Computed values

crystal, space group, experimental value, theory, static k value
tetragonal lithium strontium germanate, I-42m, -, r2SCAN, 8.5
rhombohedral scandium aluminate, R-3, -, r2SCAN, 14.9
paracelsian (barium aluminosilicate), -, "BaAl2Si2O8 (celsian, C2/c): static permittivity = 6.5 (ceramic)", r2SCAN, 6.4
monoclinic Ra2LaI2Br5, P21/m, -, r2SCAN+rVV10, 9.5
triclinic PbGeBr2Cl2, P1, -, r2SCAN+rVV10, 15.1
GdFeO3-type erbium aluminate, -, "static permittivity = 16 (perovskite, ceramic, at microwave frequency)", r2SCAN, 15.8
orthorhombic Na3AlBi2, Ibam, -, r2SCAN+rVV10, 19.1
ZnAsP, P21, -, HSE06, 9.7
SmBi(PO4)2, P21, -, r2SCAN, 21.2
YTiO3F, C2/m, -, r2SCAN, 14.6
monoclinic vanadium pentoxide, C2/c, V2O5 (Pmmn): static permittivity = 14, r2SCAN+rVV10, 98.1
rhombohedral NaLi3Zn2Cl8, R-3m, -, r2SCAN+rVV10, 7.6
triclinic RbB2F7, P-1, -, r2SCAN+rVV10, 4.9
rhombohedral tricalcium tungstate, R3, "Ca3WO6 (P21/c): static permittivity = 15.3 (polycrystal, microwave dielectric measurement)", PBEsol, 16.2
LiCa4B3N6, Im-3m, -, r2SCAN, 13.5
tetragonal AgLaTe2, P-421m, -, r2SCAN, 16.9
KH3F4, R3, -, r2SCAN, 4.0
orthorhombic BaSr2TiO5, Immm, -, r2SCAN, 47.7
rhombohedral LiTaWO6, R3, -, r2SCAN, 42.5
triclinic Al2BP3O12, P1, -, r2SCAN, 4.3
tetragonal calcium thiocyanate, P-421m, -, r2SCAN, 8.6
orthorhombic indium oxyhydroxide, Pmn21, -, r2SCAN, 10.3
CaF2, Pnma, "CaF2 (phase not stated): static permittivity = 6.8 (single crystal, static)", HSE06, 11.8
eulytine (bismuth orthosilicate), -, "static permittivity = 13.7 (eulytite, single crystal, 298 K)", r2SCAN, 15.5
hydrophilite (calcium chloride), -, static permittivity = 10.5 (deformed rutile), r2SCAN+rVV10, 6.5
rhombohedral ScV3O9, R32, -, r2SCAN, 9.4
rhombohedral sodium hexafluorobismuthate, R-3, -, r2SCAN+rVV10, 4.4
orthorhombic K2Be3SiAs4, C222, -, r2SCAN, 11.8
orthorhombic Ba2VN3, Cmce, -, r2SCAN+rVV10, 20.2
monoclinic calcium metavanadate, C2/m, "static permittivity = 10.2 (monoclinic, ceramic, microwave frequency, 95.5% dense)", r2SCAN+rVV10, 11.8
trigonal YAgSe2, P-3m1, -, r2SCAN+rVV10, 20.1
tetragonal PbBeGeO4, I-4, -, r2SCAN, 33.6